DFT results

r2SCAN+D3(BJ)-ATM+SOC gives orthorhombic Bi$_2$NbO$_6$ (space group Pbca) a N(E) within ~0.4 eV of E$_F$ of 0.421 states/eV per atom.

HSE06 hybrid DFT predicts that a two-dimensional crystal of PtZrS$_2$Se$_2$ (on the lattice of ZrSnS2Se2) (remark: doubtful) has a valence band maximum below the vacuum level of 6.38 eV.

PBE+D3(BJ) predicts that PbGeP2 (space group P3m1) (remark: without LO-TO splitting) has a top zone-centre optical mode of 405 1/cm.

DFT (PBEsol) gives orthorhombic ZnMg$_2$O$_3$ (space group Pmmm) (at 1.5 GPa) a maximum first-shell O–neighbour separation r$_{max}$ of 2.128 angstrom and a relative change in volume ΔV/V$_0$ of -0.861 %.

r2SCAN meta-GGA predicts that monoclinic ScLaO$_3$ (space group C2/m) (-1.5% biaxial strain in the (100) plane, other dimensions held) has a hole eff. mass (directional harmonic avg.) of 1.671 m₀, a strain energy of 7.219 meV atom⁻¹ and a half-trace of the in-plane stress tensor (compression negative) of -4.565 GPa.

MACE-MPA-0 (machine-learned potential) gives YSiGeNbO8 (space group I-4m2) (remark: without LO-TO splitting) a top zone-centre optical mode of 981 1/cm.

MACE-MPA-0 (machine-learned potential) gives tetragonal NbRhBa$_3$O$_7$ (space group I4mm) a lowest Γ-point phonon frequency excluding acoustic modes (imaginary reported as negative) of -67.20 1/cm.

MS2 predicts that trigonal Al$_3$PAsSb (space group P3m1) has an effective mass of electrons of 0.35 m₀.

DFT (PBEsol) gives hexagonal MnAs (space group P6$_3$/mmc) (started as wurtzite) (remark: not the ground state) a magnetic moment of 1.57 μB per atom. In experiments on it, the saturation moment per atom is 1.7 μB (hexagonal NiAs-type, single crystal, 0 K, magnetization).

PBE+U predicts that CsMnSn3O8 (space group Pc) has a magnetic moment of 0.31 μB per atom.

DFT-LDA gives trigonal ordered Ga$_{0.5}$Al$_{0.5}$N (space group P3m1) (+2% uniaxial strain along [11-20]) a strain energy of 3.848 meV atom⁻¹ and a σ (uniaxial, tension positive) of 5.902 GPa.

GW (G0W0 from PBE) predicts that rhombohedral ordered Ge$_{0.75}$Si$_{0.25}$O$_2$ (space group R-3) (+1.6% uniaxial strain along [1-100]) has a calculated E$_g$ (direct) of 2.942 eV.

PET-OMat-S (machine-learned potential) gives tetragonal Zn$_2$FeLa (space group P4/mmm) (remark: not the ground state) an elastic stiffness constant C$_{44}$ of 36.96 GPa and a Hill-averaged Poisson ratio of 0.372.

vdW-DF-cx gives PbHgTe2 (space group R-3m) a lowest Γ-point phonon frequency excluding acoustic modes (imaginary reported as negative) of 49.26 1/cm.

HSE06 hybrid DFT predicts that greenockite (CdS) has a calculated E$_g$ (direct) of 1.873 eV. Measurements on it find a band gap of 2.5 eV (298 K).

DFT (PBEsol) predicts that TlTi5S8 (space group C2/m) (+2.4% biaxial strain in the (001) plane) has a mean atomic volume of 18.3 Å3/atom.